Be4 Se3 Te1 (space group Pmn2_1, orthorhombic) by HSEsol -> volume per atom 18.0 Å^3/atom
Ba3 Fe2 O9 Rh1 (space group P6_3mc, hexagonal) by r2SCANh -> volume per atom 12.9 Å^3/atom
B6 Ce1 Fe1 Tc1 (space group Imm2, orthorhombic) by r2SCAN meta-GGA -> volume per atom 9.5 Å^3/atom
beryllium fluoride (space group I-43m, cubic) by DFT (PBE) -> volume per atom 17.0 Å^3/atom; vs experiment: volume = 17.24 Å³/atom (diffraction)
As1 Cu1 Se1 (space group Cmc2_1, orthorhombic) by r2SCAN+rVV10 -> volume per atom 21.1 Å^3/atom; vs experiment: As1 Cu1 Se1 (Pbcn): volume = 21.29 Å³/atom (diffraction)
As1 Li1 Pt1 (space group P2_13, cubic) by r2SCAN meta-GGA -> volume per atom 18.6 Å^3/atom
Fe1 O6 Pb2 Re1 (space group I4/mmm, tetragonal) by r2SCAN+U -> volume per atom 12.8 Å^3/atom
P1 Sb1 U1 (space group P4/nmm, tetragonal) by r2SCAN meta-GGA -> volume per atom 23.7 Å^3/atom
alpha-strontium metatantalate by r2SCAN+rVV10 -> volume per atom 13.0 Å^3/atom; vs experiment: volume = 13.12 Å³/atom (diffraction)
Ge1 Hf1 Ta1 (space group P4/nmm, tetragonal) by DFT (PBE) -> volume per atom 18.5 Å^3/atom
I3 Sr2 (space group P6_3mc, hexagonal) by r2SCAN+rVV10 -> volume per atom 39.6 Å^3/atom
Ag1 Se4 V2 (space group I4_1/amd, tetragonal) by r2SCAN+rVV10 -> volume per atom 21.6 Å^3/atom
Mg1 Ni4 Pu1 (space group F-43m, cubic) by r2SCAN meta-GGA -> volume per atom 14.0 Å^3/atom
Al2 Eu1 Pt2 (space group P-3m1, trigonal) by r2SCAN meta-GGA -> volume per atom 21.3 Å^3/atom
MnCrSe2Br (space group Pnma) by r2SCAN+rVV10 -> volume per atom 21.9 Å^3/atom
Ir1 Os3 Y2 (space group P6_3/mmc, hexagonal) by DFT (PBE) -> volume per atom 18.1 Å^3/atom